Computed values

Within r²SCAN, MgYAg2 (P4/mmm) is found to have an atomic volume of 21.1 A^3/atom. PtAg₅ intermetallic (P-62m, hexagonal) was studied in MACE-MPA-0 (machine-learned potential), where its atomic volume equals 17.5 A^3/atom. Within PET-OMat-S (machine-learned potential), Nb₂Ir₅Al intermetallic (Pmmm, orthorhombic) is found to have an atomic volume of 15.3 A^3/atom. Within r²SCAN, BaMg₂AgSi (barium magnesium silver silicide) (I4mm, tetragonal) is found to have an atomic volume of 25.1 A^3/atom. Cu₂ZnSnSeTe₃ (Ama2, orthorhombic) was studied in GGA-PBEsol, where its atomic volume equals 26.7 A^3/atom. Within HSE, PbCdSe₂ (lead cadmium selenide) (P3m1, trigonal) (at 2 GPa) is found to have an atomic volume of 32.1 A^3/atom. ordered MgHfSb₀.₅As₀.₅ (Cmcm, orthorhombic) (+1% (001) biaxial strain) was studied in PET-OMat-S (machine-learned potential), where its atomic volume equals 22.2 A^3/atom. SiNH6F (R3m) was studied in r2SCAN+D3(BJ), where its atomic volume equals 9.7 A^3/atom. C₂H₁₂F₆N₆Ti (C2/m, monoclinic) (at 8 GPa) was studied in r2SCAN+D3(BJ), where its atomic volume equals 7.2 A^3/atom. Ti₄RuCo₄Ni intermetallic (P4/mmm, tetragonal) (+0.75% (001) biaxial strain) was studied in r²SCAN, where its atomic volume equals 12.8 A^3/atom. Within PET-OMAD-S (machine-learned potential), ordered Sc₀.₃₇₅Ga₀.₂₅Al₀.₃₇₅N (Cmm2, orthorhombic) is found to have an atomic volume of 12.0 A^3/atom. Mg2Sn2S3Se (R-3m) was studied in GGA-PBEsol, where its atomic volume equals 21.3 A^3/atom. CrMnPt₆ intermetallic (P4/mmm, tetragonal) was studied in r²SCAN, where its atomic volume equals 14.9 A^3/atom. WSn3Se8 (P2/m) was studied in r2SCAN+rVV10, where its atomic volume equals 25.4 A^3/atom. Zr₄RuAlC₂ (zirconium ruthenium aluminum carbide) (P-6m2, hexagonal) (at 4 GPa) was studied in r²SCAN, where its atomic volume equals 16.1 A^3/atom. Within r²SCAN, Ca3Ni8Sn (R3m) (at 5 GPa) is found to have an atomic volume of 14.0 A^3/atom. Within r²SCAN, CsTaCl₃ (cesium tantalum chloride) (P6₃/mmc, hexagonal) is found to have an atomic volume of 27.7 A^3/atom. Within GGA-PBEsol, CaSr2RhO5 (Immm) is found to have an atomic volume of 14.0 A^3/atom. Within PET-OMAD-S+D3(BJ) (machine-learned potential), SbAs3Se6 (P21/m) (-0.8% uniaxial strain along [100]) is found to have an atomic volume of 22.6 A^3/atom. ordered RbZn₀.₅Cd₀.₅As (P-4m2, tetragonal) was studied in SCAN, where its atomic volume equals 27.6 A^3/atom. calcium disulfide (CaS₂) (Pna2₁, orthorhombic) was studied in OFR2, where its atomic volume equals 21.9 A^3/atom. WAs (tungsten arsenide) (Cmcm, orthorhombic) (+1.5% (001) biaxial strain) was studied in r²SCAN, where its atomic volume equals 16.1 A^3/atom. ScZr₅ intermetallic (Cm, monoclinic) (at 1 GPa) was studied in MACE-MPA-0 (machine-learned potential), where its atomic volume equals 23.0 A^3/atom. As measured, KCdCO3F (P-6m2) has a volume of 14.44 Å³/atom (293 K, diffraction). KCdCO₃F (P-6m2, hexagonal) was studied in PBEsol+D3(BJ), where its atomic volume equals 13.6 A^3/atom. Within vdW-DF-cx, Pb2CdO2I2 (C2/m) is found to have an atomic volume of 24.9 A^3/atom. Within PET-OMat-S (machine-learned potential), MnFe₃ intermetallic (P-6m2, hexagonal) is found to have an atomic volume of 10.2 A^3/atom. When Bi3O4Br (Pnna) is measured, the volume is 19.23 Å³/atom (diffraction). Within vdW-DF3-opt2, Bi₃O₄Br (P4/mmm, tetragonal) is found to have an atomic volume of 18.1 A^3/atom. Experimentally, Ge (Fd-3m) has a volume of 22.64 Å³/atom (298 K, diffraction). Within SCAN, germanium (Ge) (Im-3m, cubic) is found to have an atomic volume of 18.3 A^3/atom. CaYZn₂Ga₂ intermetallic (P-3m1, trigonal) was studied in PET-MAD-S 1.6 (machine-learned potential), where its atomic volume equals 20.9 A^3/atom. Within GGA-PBEsol, CuV₃O₈ (copper vanadium oxide) (C2/m, monoclinic) is found to have an atomic volume of 12.5 A^3/atom. C₃H₂₀N₄S₁₀ (Fmm2, orthorhombic) was studied in r2SCAN+D3(BJ), where its atomic volume equals 13.5 A^3/atom. Within r²SCAN, Ag₂MnGeS₄ (I-4, tetragonal) (↑↑ spin arrangement) is found to have an atomic volume of 22.0 A^3/atom.